Within r²SCAN, orthorhombic CaAl2Si2O7(OH)2·H2O [#33] is found to have a m_e* (DOS) of 0.46 m_0, a N_c at room temperature of 7.9e+18 cm^-3, an energy offset of the second conduction band from the first of 0.79 eV, an effective hole mass of 3.3 m_0, a density-of-states mass m_d* for holes of 5.0 m_0 and a VB effective density of states at room temperature of 2.8e+20 cm^-3.

hexagonal BaYPd4In2 [#187] was studied in r²SCAN, where its shear modulus equals 26.3 GPa, its E-modulus equals 70.0 GPa, its Poisson's coefficient ν equals 0.33, its mass density equals 8.00 g/cm³, its inverse volume compressibility equals 67.0 GPa and its Ranganathan–Ostoja-Starzewski anisotropy index equals 0.45.

Within r2SCAN + SOC, C4H14F2N2O10P2U2 [P-1] is found to have an E_g (r2SCAN+SOC) of 2.47 eV.

monoclinic Y2MgIrO6 [#14] was studied in r²SCAN, where its shortest Ir–O distance equals 1.99 Å, its shortest Mg–O distance equals 2.03 Å and its shortest Y–O distance equals 2.25 Å.

Within r2SCAN+U, monoclinic Na2Co(AsO4)(CO3) [#11] is found to have an average net Bader charge per Na atom of 0.90 e, an average net Bader charge per Co atom of 1.56 e, an average net Bader charge per C atom of 2.38 e, an average net Bader charge per As atom of 2.83 e and an average net Bader charge per O atom of -1.22 e.

Within r²SCAN, hexagonal Ti6Ge2As [#189] is found to have an As 4s PDOS per atom integrated over occupied states of 1.5, a centre of gravity of the occupied As 4s states with respect to the Fermi energy of -12.40 eV, an As 4p PDOS per atom integrated over occupied states of 3.8 and a centre of gravity of the occupied As 4p states with respect to the Fermi energy of -4.50 eV.

cubic Y4MgCu [#216] was studied in r²SCAN, where its mean Bader atomic volume of yttrium equals 24.1 Å³, its mean Bader atomic volume of magnesium equals 30.4 Å³ and its mean Bader atomic volume of copper equals 33.7 Å³.

Within r²SCAN, hexagonal Sr5(AsO4)3F [#176] is found to have a bulk modulus of 76 GPa.

Within r2SCAN+rVV10, trigonal Ba2LaS3 [#164] is found to have a mean Bader atomic volume of barium of 27.3 Å³, a mean Bader atomic volume of lanthanum of 23.3 Å³ and a mean Bader atomic volume of sulfur of 33.2 Å³.

Within r²SCAN, orthorhombic CaMg2Zn10 [#69] is found to have a plasma frequency ω_p of 5.77 eV, a square root of the mean-square Fermi velocity of 8.35 ×10⁵ m/s, an electrical resistivity times electron MFP of 13.2 ×10⁻¹⁶ Ω m², a smallest principal plasma frequency of 5.23 eV, a maximum plasma frequency of 6.42 eV and a ρ_0λ along the best axis of 11.9 ×10⁻¹⁶ Ω m².

Within HSE, orthorhombic SrSiN2 [#64] is found to have a calculated lowest direct bandgap of 3.94 eV and a calculated band gap with SOC of 3.81 eV. As measured, SrSiN2 (P21/c) has an optical gap of 4.2 eV (roughly, at an unstated temperature).

monoclinic RbPbVO5 [#15] was studied in r²SCAN, where its Rb 4p PDOS per atom integrated over occupied states equals 6.0, its mean energy of the filled rubidium 4p states measured from the valence band edge equals -7.78 eV, its Pb 6s PDOS per atom integrated over occupied states equals 0.9, its mean energy of the filled lead 6s states measured from the valence band edge equals -6.74 eV, its Pb 6p PDOS per atom integrated over occupied states equals 0.8 and its mean energy of the filled lead 6p states measured from the valence band edge equals -3.26 eV.

Within r²SCAN, the 121Sb Mössbauer effect in trigonal RhPd2Sb6 [#162] is found to have an isomeric shift of Sb referred to InSb of -0.91 mm/s, a Sb quadrupole coupling constant of -5.34 mm/s, a V_zz(Sb) of 12.2 ×10²¹ V/m² and a η_Q(Sb) of 0.45.

cubic Sc4FeGa12 [#229] was studied in r²SCAN, where its V_zz(Sc) equals 1.38 ×10²¹ V/m², its η_Q(Sc) equals 0.00, its unsigned quadrupole coupling constant (QCC) of Sc equals 7.36 MHz, its frequency of the uppermost Sc NQR line equals 1.58 MHz and its V_zz(Fe) equals 0.00 ×10²¹ V/m².

Within r²SCAN, monoclinic WNiPt3 [#15] is found to have a bulk modulus of 284 GPa.

tetragonal Pd9Sb2Te [#123] was studied in r²SCAN, where its electronic DOS at the Fermi energy equals 0.71 per eV per atom.

Within r2SCAN+U, rhombohedral Fr2KV3F12 [#148] is found to have a mean Bader atomic volume of francium of 41.5 Å³, a mean Bader atomic volume of potassium of 19.1 Å³, a mean Bader atomic volume of vanadium of 7.8 Å³ and a mean Bader atomic volume of fluorine of 15.5 Å³.

Within r²SCAN, orthorhombic CaNi5Al7 [#44] is found to have a shear modulus of 80.9 GPa, an E-modulus of 201 GPa, a Poisson's coefficient ν of 0.24, a mass density of 4.82 g/cm³, an inverse volume compressibility of 131 GPa and a Ranganathan–Ostoja-Starzewski anisotropy index of 0.25.

CsLiUBr6 [P-31c] was studied in r2SCAN+U, where its mean energy of the filled bromine 4p states measured from the valence band edge equals -1.75 eV.

Cd4BeTe5 [I-4] was studied in HSE, where its calculated lowest direct bandgap equals 1.98 eV, its calculated band gap with SOC equals 1.68 eV and its calculated lowest direct energy gap with spin–orbit effects equals 1.68 eV.

Within r²SCAN, Na3AgIn2 [Fd-3m] is found to have a V_zz(In) of -0.37 ×10²¹ V/m², a η_Q(In) of 0.00, an unsigned quadrupole coupling constant (QCC) of In of 6.98 MHz and a frequency of the uppermost In NQR line of 1.16 MHz.

Sc2Zn3Al3 [Pm] was studied in r²SCAN, where its average net Bader charge per Sc atom equals 1.37 e, its average net Bader charge per Zn atom equals -0.75 e and its average net Bader charge per Al atom equals -0.17 e.

orthorhombic YCuSn3 [#57] was studied in r²SCAN, where its plasma frequency ω_p equals 4.16 eV, its square root of the mean-square Fermi velocity equals 5.94 ×10⁵ m/s, its electrical resistivity times electron MFP equals 18.6 ×10⁻¹⁶ Ω m², its smallest principal plasma frequency equals 3.17 eV, its maximum plasma frequency equals 4.62 eV and its ρ_0λ along the best axis equals 15.8 ×10⁻¹⁶ Ω m².

cubic Mn2GaS4 [#227] was studied in r²SCAN, where its reflection dip wavelength λ_dip equals 630 nm and its dip reflectance equals 8 %.

hexagonal Sc3Ru3AsP2 [#189] was studied in r²SCAN, where its As 4p PDOS per atom integrated over occupied states equals 3.4, its centre of gravity of the occupied As 4p states with respect to the Fermi energy equals -5.32 eV, its P 3p PDOS per atom integrated over occupied states equals 3.9 and its centre of gravity of the occupied P 3p states with respect to the Fermi energy equals -4.34 eV.

Within r²SCAN, tetragonal Zr8Cu3Ag [#123] is found to have a zirconium 4d density of states at the Fermi energy per eV per zirconium atom of 0.58, a copper 3d density of states at the Fermi energy per eV per copper atom of 0.089 and a silver 4d density of states at the Fermi energy per eV per silver atom of 0.029.

Within r2SCAN+rVV10, cubic KReCl6 [#216] is found to have an unsigned on-site spin magnetic moment (Re, w/ SOC) of 1.19 Bohr magnetons and a net spin magnetic moment including spin–orbit interaction of 1.94 μB per formula unit.

Within r2SCAN+U, monoclinic MnTi(PO4)2 [#11] is found to have a hole effective mass at 10 degrees from the crystallographic c direction of 28 m_0.

Within r²SCAN, PbSbO2At [Cmcm] is found to have a calculated bandgap energy of 1.75 eV.

rhombohedral K2Mn3Cl8 [#166] was studied in r2SCAN+U+rVV10, where its m_e* (DOS) equals 4.8 m_0, its N_c at room temperature equals 2.6e+20 cm^-3, its energy offset of the next same-spin conduction band equals 0.00 eV, its absolute energy difference between the majority- and minority-spin conduction band edges equals 0.03 eV, its effective hole mass equals 3.5 m_0 and its density-of-states mass m_d* for holes equals 2.5 m_0.

tetragonal Pd9ZnAl2 [#123] was studied in r²SCAN, where its palladium 4d density of states at the Fermi energy per eV per palladium atom equals 0.87, its zinc 3d density of states at the Fermi energy per eV per zinc atom equals 0.015 and its aluminum 3p density of states at the Fermi energy per eV per aluminum atom equals 0.13.

Within r²SCAN, Ba2GdAmO6 [Fm-3m] is found to have a Ba 5p PDOS per atom integrated over occupied states of 5.9, a mean energy of the filled barium 5p states measured from the valence band edge of -12.03 eV, a Gd 5d PDOS per atom integrated over occupied states of 1.3, a mean energy of the filled gadolinium 5d states measured from the valence band edge of -3.03 eV, a Gd 4f PDOS per atom integrated over occupied states of 7.1 and a mean energy of the filled gadolinium 4f states measured from the valence band edge of -2.36 eV.